Computed values

Compound  Space group  System  Functional  Remark  Result  experiment
cubic CuMgPtSb  F-43m  -  N12  -  calculated energy band gap 0.00 eV  -
monoclinic Co2Ir2Ni  Cm  -  HSE06  -  V/N 12.8 Å3/atom  -
rhombohedral Bi2Sc2STe5  R3m  -  HSE06  -  me* 0.54 m0  -
cubic CrAl4  Im-3m  -  GAM  without LO-TO splitting  top zone-centre optical mode 466 cm⁻¹  -
orthorhombic TeSO4  Ima2  -  B1WC  -  calculated energy band gap 4.38 eV  -
rhombohedral NiYScSiO6  R3  -  PBEsol+SOC  -  total magnetic moment per atom 0.20 Bohr magnetons per atom  -
BaSr3Te4  Cmmm  -  PET-MAD-S 1.6 (machine-learned potential)  without LO-TO splitting  top zone-centre optical mode 142 cm⁻¹  -
tetragonal HfTaMo2  P4/mmm  -  OFR2  -  calculated energy band gap 0.00 eV  -
trigonal Fe7Al2  P-3m1  +3.6% biaxial strain in the (0001) plane  PBEsol+DMFT  -  highest long-lived on-site d-electron moment in the paramagnetic (PM) phase 2.386 μB; largest instantaneous d-electron local moment 2.658 μB  -
orthorhombic NbWV2Si4  Pmm2  on the lattice of NbWTi2Si4  HSE06  -  N(E) within ~0.2 eV of EF 0.480 states/eV per atom  -
Zr3S2Se4  R3  +2% uniaxial strain along [0001]  rVV10  -  lowest ω_opt(Γ) (< 0 if imaginary) 58.46 cm⁻¹  -
tetragonal CaCd2Ag2  I4/mmm  -  WC  doubtful: it includes the strain energy of another functional's geometry  formation energy -0.16 eV atom⁻¹  -
CdMgSSe  P-4m2  -  AM05  -  formation energy -0.91 eV atom⁻¹  -
Cu2CdPbS2Se2  Fmm2  -  LDA  -  N(E) within ~0.2 eV of EF 0.250 states/eV per atom  -
cubic ScIr2In  Fm-3m  -  r2SCAN  -  λ 0.049; mean free path of electrons at 300 K 70.41 nm  -
RuCuP  F-43m  -  SevenNet-l3i5 (machine-learned potential)  -  V/N 13.4 Å3/atom  -
orthorhombic KVBrCl5  Imm2  -  LDA  -  maximum phonon frequency at Γ (simulation cell) 382.5 cm⁻¹  -
cubic Y6AlGaN2  Fm-3m  -  HISS  -  V/N 21.3 Å3/atom  -
monoclinic Cu2CdGeSeSTe2  Cm  -  rev-vdW-DF2  -  V/N 25.8 Å3/atom  -
trigonal In3GaSb2As2  P3m1  -  PBEsol  -  elastic stiffness c44 18.94 GPa; Voigt-Reuss-Hill Poisson ratio ν_VRH 0.302; empirical Vickers hardness estimate 3.359 GPa; vL (polycrystal) 3.746 km s⁻¹; polycrystalline transverse sound velocity 1.994 km s⁻¹; Debye temperature from elastic constants 213.5 K  -
trigonal GaAlBAs3  P3m1  at 10 GPa  r2SCAN  without LO-TO splitting  top zone-centre optical mode 682 cm⁻¹  -
orthorhombic AlZrTa  Cmme  -  r2SCAN  -  formation energy -0.03 eV atom⁻¹  -
orthorhombic MgAuZn  Imma  -  PET-OMat-S (machine-learned potential)  -  lowest ω_opt(Γ) (< 0 if imaginary) 21.49 cm⁻¹  -
β-beryllium oxide  -  +4.5% biaxial strain in the (110) plane  Tersoff (force field)  -  strain energy 35.49 meV atom⁻¹; average of the two in-plane principal stresses (tension taken as positive) 14.39 GPa  -
tetragonal CaV2Ga4  I4/mmm  -  PBEsol  -  N(E) within ~0.2 eV of EF 0.708 states/eV per atom; G_VRH 76.53 GPa; E_VRH 186.9 GPa; elastic stiffness c11 186.8 GPa; elastic stiffness c12 87.26 GPa; elastic stiffness c13 62.74 GPa  -
tetragonal Si2CGe  I-42d  -  r2SCAN  -  a 4.971 Å; lattice parameter c 9.643 Å; mass per unit volume 3.925 g/cm³; mean nearest-neighbor separation 2.049 Å  -
Ba2TaSnO6  P4/mmm  -  HISS  -  V/N 14.0 Å3/atom  -
tetragonal TiGeO4  I-4m2  -1% biaxial strain in the (001) plane  r2SCAN  -  strain energy 2.200 meV atom⁻¹; average of the two in-plane principal stresses (tension taken as positive) -3.328 GPa  -
trigonal lanthanum sulfide (La2S3)  P-3m1  -  r2SCAN  -  V/N 26.9 Å3/atom  La2S3 (Pnma): volume 25.78 Å³/atom (diffraction)
GaAlSe3  Cc  -  ωB97X  -  calculated energy band gap 6.67 eV  -
zinc silicate-III  -  -  rigid-ion Morse (force field)  -  lowest ω_opt(Γ) (< 0 if imaginary) 70.96 cm⁻¹  -
triclinic Ge3Se4O2  P1  +2.4% biaxial strain in the (010) plane, other dimensions held  r2SCAN  -  mean nearest-neighbor separation 2.049 Å; shortest Ge–X distance (X in the first shell) 1.775 Å; d_max from Ge to its first coordination shell 1.789 Å  -